With r2SCAN meta-GGA, we obtain for Sr2CoO3 (Immm) a density of 5.445 g/cm³, a mean distance to the nearest neighbour of 2.113 Å, a lattice constant a of 3.561 Å, a lattice constant b of 3.875 Å, a lattice constant c of 12.47 Å and a mean distance from the Sr site to its 7 nearest neighbours of 2.591 Å.

Calculations on ordered Al0.25Ga0.75Te (Pm-3m) with HSE06 hybrid DFT yield a formation energy of -0.24 eV/atom.

With optB88-vdW, we obtain for TiHf2Se4S2 (P-1) (remark: doubtful: it includes the strain energy of another functional's geometry) an energy of mixing from Hf2TiSe6 and Hf2TiS6 in the R-3 structure of 1.561 meV/atom.

With PET-OMat-S (machine-learned potential), we obtain for MgGeN2 (R3m) a bulk modulus of 125 GPa.

With MACE-MPA-0 (machine-learned potential), we obtain for C5Si3 (Pm) a lowest optical phonon at the zone centre (negative if imaginary) of 256.4 cm⁻¹.

With GGA-PBEsol, we obtain for In2P2S2Te5Se (P1) (+1% strain along [010], no Poisson relaxation) a lowest optical phonon at the zone centre (negative if imaginary) of 26.49 cm⁻¹.

With rVV10, we obtain for Ga4TeSe2S (Pm) a mean electron effective mass of 0.10 m_e.

With HSE06 hybrid DFT, we obtain for ScAl2N3 (I-4m2) a calculated smallest direct gap of 3.620 eV.

With B3LYP, we obtain for SnTiS2Te2 (C2) (at the lattice parameters of WSnS2Te2) a calculated smallest direct gap of 1.401 eV.

With GGA-PBEsol, we obtain for Sc2MgSe4 (I-42m) a bulk modulus of 23 GPa.

With HSE06 hybrid DFT, we obtain for MgGa3O (Pm-3m) a volume of 17.8 Å³/atom.

With SevenNet-0 (machine-learned potential), we obtain for HgTe (P42/mnm) a volume of 39.0 Å³/atom. In experiments on HgTe (F-43m), the volume is 33.85 Å³/atom (diffraction).

Calculations on BaB2C2 (I4/mcm) with r2SCAN meta-GGA (remark: doubtful) yield a mean lattice thermal conductivity at 300 K of 32.45 W/(m K), a lattice thermal conductivity across the c axis at 300 K of 40.39 W/(m K) and a mean lattice thermal conductivity at 300 K with a single isotope of each element of 35.22 W/(m K).

Calculations on B1 BaTe ((001) plane strained biaxially by -0.75%) with PET-MAD-S 1.6+D3(BJ) (machine-learned potential) yield a volume of 42.3 Å³/atom. In the lab, unstrained BaTe (Fm-3m) shows a volume of 42.62 Å³/atom (diffraction).

Calculations on BeRb4As2 (R-3m) with r2SCAN meta-GGA (remark: doubtful) yield a mean electronic relative permittivity of 4.231 and a long-wavelength refractive index (mean over directions) of 2.057.

With r2SCAN meta-GGA, we obtain for MgS (P63mc) a calculated band gap of 4.16 eV.